Simulation summary

Co4N in Pm-3m, #221, +2% uniaxial strain along [111] | r2SCAN | lowest zone-centre optic mode frequency (negative when imaginary): 129.7 cm-1
FeB-type ZrGe | HSE06 | atomic volume: 18.6 Å3/atom
AlN in Fm-3m, -3.6% biaxial strain in the (001) plane | WC | theoretical band gap Eg: 4.39 eV; vs expt.: unstrained AlN (phase not stated): band gap = 6.2 eV (extrapolated to 0 K, Varshni fit)
MnAu5 in Cmmm, #65 | HSE06 | ΔEf: -0.18 eV/atom
In3P2Sb in Imm2, #44 | r2SCAN | lowest zone-centre optic mode frequency (negative when imaginary): 50.85 cm-1 | lattice thermal conductivity at room temperature, averaged over x, y and z: 16.87 W/mK | direction-averaged lattice contribution to the thermal conductivity at room temperature with every element isotopically pure: 16.97 W/mK
Sb2S3 in Pmn21 | PET-MAD-S 1.6+D3(BJ) (machine-learned potential) | lowest zone-centre optic mode frequency (negative when imaginary): 32.80 cm-1
Pb3HgSTe3 in R3m, #160 | PBEsol | atomic volume: 29.7 Å3/atom
L12 Fe3Pt in Pm-3m | HSEsol | lowest zone-centre optic mode frequency (negative when imaginary): 123.3 cm-1
Mo2Cr3Fe in R-3m, #166 | r2SCAN | lowest zone-centre optic mode frequency (negative when imaginary): 122.2 cm-1
YNiIn in P-62m, #189 | WC | DOS near EF (about ±0.2 eV): 0.792 states/eV per atom
ScZrCoZn in P4mm, #99, +1.5% shear strain between [001] and [100] | PET-OMat-S (machine-learned potential) | strain energy: 0.481 meV atom⁻¹ | shear stress: 0.588 GPa
rutile SnO2 in P42/mnm, #136 | PBEsol | lowest zone-centre optic mode frequency (negative when imaginary): 103.2 cm-1 | lattice thermal conductivity at room temperature, averaged over x, y and z: 38.23 W/mK | lattice thermal conductivity perpendicular to the c axis at room temperature: 31.96 W/mK | phonon thermal conductivity along the c-axis at room temperature: 50.77 W/mK | direction-averaged lattice contribution to the thermal conductivity at room temperature with every element isotopically pure: 40.31 W/mK; vs expt.: thermal conductivity = 30.4 W/(m K) (328 K), thermal conductivity = 55 W/(m K) (rutile, in the basal plane), thermal conductivity = 98 W/(m K) (along c, 300 K)
CuGaSe2 in P42/m, #84 | r2SCAN | ΔEf: -0.42 eV/atom; vs expt.: CuGaSe2 (I-42d): formation enthalpy = -316.6 kJ/mol
CuCo5 in P-62m, #189 | HISS | atomic volume: 12.8 Å3/atom
YSc2In2N5 in R-3m, #166 | PET-OMAD-S+D3(BJ) (machine-learned potential) | elastic stiffness constant C44: 91.98 GPa | ν (Hill average): 0.261 | speed of sound (longitudinal, polycrystalline): 7.109 km/s | transverse elastic wave velocity in the polycrystal: 4.044 km/s | θD from elastic constants: 584.1 K
HfTaNb2C4 in Cmmm, #65 | r2SCAN+SOC | ΔEf: -0.83 eV/atom
LaHBrI in R3m, #160, at 1 GPa | r2SCAN | theoretical band gap Eg: 3.71 eV
Ti3GeO8 in P-4m2, #115 | PET-OMAD-S (machine-learned potential) | atomic volume: 11.2 Å3/atom
Ta3Ru4Cu in Pmmm, #47 | SG4 | ΔEf: -0.28 eV/atom
InSb3SeTe5 in R3m | sX-LDA | theoretical band gap Eg: 0.24 eV
Hf4O in Pm-3m, #221 | MACE-MPA-0 (machine-learned potential) | atomic volume: 18.0 Å3/atom
W2Ru5Ag in Amm2 | PBEsol | theoretical band gap Eg: 0.00 eV
Y2Fe4Si3Ge in Amm2, #38, +2.4% biaxial strain in the (001) plane | HISS+SOC | DOS near EF (about ±0.2 eV): 0.359 states/eV per atom
Cu3Pt in Pm-3m, #221 | MS2 | ΔEf: -0.13 eV/atom; vs expt.: formation enthalpy = -43.19 kJ/mol (powder, direct synthesis calorimetry)